Calculated properties

ScVSi₂ [Pmc2₁], (010) face, 5.0 Å film by LDA => density of states within about 0.2 eV of the Fermi level 1.321 states/eV per atom
Ni [Fm-3m] by PBE => density of states within about 0.2 eV of the Fermi level 1.694 states/eV per atom, mean Fermi velocity 2.796 10⁵ m/s, spin polarisation near the Fermi level -79.91 %, largest spin moment on one atom 0.669 μB; vs experimental value: ordered moment = 0.6 μB (for Ni, reduced to saturation at 0 K)
Hf₂CrN₃ [P3̄m1], (101̄0) face, 5.5 Å film by RPBE => density of states within about 0.2 eV of the Fermi level 0.329 states/eV per atom, spin polarisation near the Fermi level 33.95 %, largest spin moment on one atom 1.069 μB
ZnAg₃ [P6₃/mmc], (0001) face, 6.9 Å film by PBEsol (remark: doubtful) => density of states within about 0.2 eV of the Fermi level 0.308 states/eV per atom
TiMoCu₂ [Pmn2₁] by vdW-DF => density of states within about 0.2 eV of the Fermi level 1.184 states/eV per atom
MoGe [P2₁3], (001) face, 9.9 Å film by PBE => density of states within about 0.2 eV of the Fermi level 0.690 states/eV per atom
Cu [Fm-3m], (110) surface, 5.0 Å film by PBEsol => density of states within about 0.2 eV of the Fermi level 0.354 states/eV per atom
ε-FeSi-type NiSi, (001) face, 9.0 Å film by vdW-DF-cx => density of states within about 0.2 eV of the Fermi level 0.342 states/eV per atom
PdCoO₂ delafossite by PBEsol (remark: doubtful) => density of states within about 0.2 eV of the Fermi level 0.266 states/eV per atom
ordered Hf₀.₅Ti₀.₅N [P6̄m2], (112̄0) face, 9.2 Å film by PBEsol => density of states within about 0.2 eV of the Fermi level 0.584 states/eV per atom
ZrWC₂ [P6̄m2] by PBEsol => density of states within about 0.2 eV of the Fermi level 0.643 states/eV per atom, mean Fermi velocity 3.107 10⁵ m/s
Pb₂CGe [R3m], (112̄0) face, 8.2 Å film by LDA (remark: doubtful) => density of states within about 0.2 eV of the Fermi level 0.453 states/eV per atom
CaNiGeH [P4/nmm], (100) face, 3.9 Å film by PBEsol => density of states within about 0.2 eV of the Fermi level 0.533 states/eV per atom
epsilon-Ag3Sn [Pmmn], (100) surface, 9.5 Å film by r²SCAN => density of states within about 0.2 eV of the Fermi level 0.263 states/eV per atom
Ni2GeSi [P21/m], (010) surface, 6.8 Å film by PBE => density of states within about 0.2 eV of the Fermi level 0.443 states/eV per atom
Li₂AgP [P6₃/mmc] by PBEsol => density of states within about 0.2 eV of the Fermi level 0.077 states/eV per atom
rock-salt InN [Fm-3m], (001) surface, 18.6 Å film by PBEsol => density of states within about 0.2 eV of the Fermi level 0.051 states/eV per atom
MgBC [P6̄m2] by PBE+D3(BJ) => density of states within about 0.2 eV of the Fermi level 0.162 states/eV per atom, mean Fermi velocity 11.82 10⁵ m/s
cubic Mn₃Ga [Fm3̄m] by PBEsol (remark: not the ground state) => density of states within about 0.2 eV of the Fermi level 1.329 states/eV per atom, mean Fermi velocity 1.531 10⁵ m/s, spin polarisation near the Fermi level 29.64 %, largest spin moment on one atom 1.150 μB; vs experimental value: Mn3Ga (I4/mmm): ordered moment = 2 μB (powder, for Mn, neutron diffraction)
CoMn [R-3m], (10-10) surface, 3.5 Å film by PBEsol (remark: doubtful) => density of states within about 0.2 eV of the Fermi level 2.038 states/eV per atom
FePtPd₂Ni₂ [C2], (100) face, 8.7 Å film by PBE => density of states within about 0.2 eV of the Fermi level 1.113 states/eV per atom, spin polarisation near the Fermi level -65.51 %, largest spin moment on one atom 3.172 μB
rutile VO2 [P42/mnm], (100) surface, 4.5 Å film by PBE => density of states within about 0.2 eV of the Fermi level 0.411 states/eV per atom, spin polarisation near the Fermi level 99.96 %, largest spin moment on one atom 1.047 μB
WC-type MoP by PBEsol => density of states within about 0.2 eV of the Fermi level 0.406 states/eV per atom, mean Fermi velocity 6.034 10⁵ m/s
In, thin film exposing the (111) face, about 9 Å thick, with Ta for the outermost In by PBEsol => density of states within about 0.2 eV of the Fermi level 1.289 states/eV per atom
Li3Ga2 [R-3m], (0001) surface, 4.6 Å film by PBEsol => density of states within about 0.2 eV of the Fermi level 0.545 states/eV per atom
delta-WN [P-6m2], (11-20) surface, 5.7 Å film by vdW-DF-C09 => density of states within about 0.2 eV of the Fermi level 0.338 states/eV per atom
TiW [Cmmm], (100) face, 11.0 Å film by rev-vdW-DF2 => density of states within about 0.2 eV of the Fermi level 1.285 states/eV per atom
Ru₂CuAl₆ [C2/m], (100) face, 4.2 Å film by WC => density of states within about 0.2 eV of the Fermi level 0.482 states/eV per atom
Cu2TeSe [P-6m2], (11-20) surface, 10.1 Å film by r2SCAN+SOC => density of states within about 0.2 eV of the Fermi level 0.549 states/eV per atom
ordered Ta₀.₅Nb₀.₅N [P6̄m2], (112̄0) face, 4.4 Å film by PBEsol => density of states within about 0.2 eV of the Fermi level 0.830 states/eV per atom
Au [Im3̄m], (110) face, 9.2 Å film by PBE+D3(BJ) => density of states within about 0.2 eV of the Fermi level 0.307 states/eV per atom
WNb [Cmmm], (010) face, 18.2 Å film by LDA => density of states within about 0.2 eV of the Fermi level 0.753 states/eV per atom